Computed values

We ran PBEsol on a (10-11)-oriented surface of hexagonal La2O3 (d_slab = 11.8 Å) and found that its ionization energy is 2.20 eV.
We ran revPBE on the (11-20) surface of HfWN2 (P-6m2) (7.3 Å film) and found that its density of states within about 0.2 eV of the Fermi level is 0.554 states/eV per atom.
When a 2D slab of zirconium titanium telluride ZrTiTe4 is calculated with PBEsol, the lattice constant a is 3.776 Å, the lattice constant b is 6.562 Å and the height between the outermost atoms is 3.612 Å.
We ran PBEsol on a neutral interstitial fluorine atom (F_i) in barium calcium tungsten oxide Ba2CaWO6 (I4/m, #87) (periodic cell with 30 atoms) and found that its net spin moment of the cell is 1 μB and its largest spin moment on one atom is 0.433 μB.
We ran r2SCAN on silicon substituting for arsenic (Si_As) (site 2 of 4) in AlAs4In5P2 (Pm, #6) (1 out of 8) and found that its lattice constant a is 7.329 Å, its lattice constant b is 4.162 Å, its lattice constant c is 10.40 Å, its mean distance from the doped site to its 4 nearest neighbours is 2.563 Å and its change in volume per atom is -0.273 %.
When a thin film exposing the (11-20) face of magnesium zinc oxide MgZnO2 (~8 Å slab cut parallel to the {110} planes of the cubic parent structure) is calculated with PBEsol, the electron affinity is 3.78 eV.
We ran PBE on the (100) surface of RuIrNiSi6 (Imm2) (5.8 Å film) (remark: doubtful: it includes the strain energy of another functional's geometry) and found that its surface energy is 1.27 J/m2.
We ran HSE06 on a neutral aluminum vacancy defect (v_Al) (site 3 of 3) in gallium aluminum oxide GaAl3O6 (R3, #146) (periodic cell with 70 atoms) and found that its calculated widest gap near the Fermi level is 4.995 eV, its calculated gap between filled and empty levels is 0.370 eV, its net spin moment of the cell is 3 μB and its largest spin moment on one atom is 0.526 μB. In the lab, GaAl3O6 (alloy, R-3c) shows a band gap of 7.88 eV (film, XPS energy-loss onset).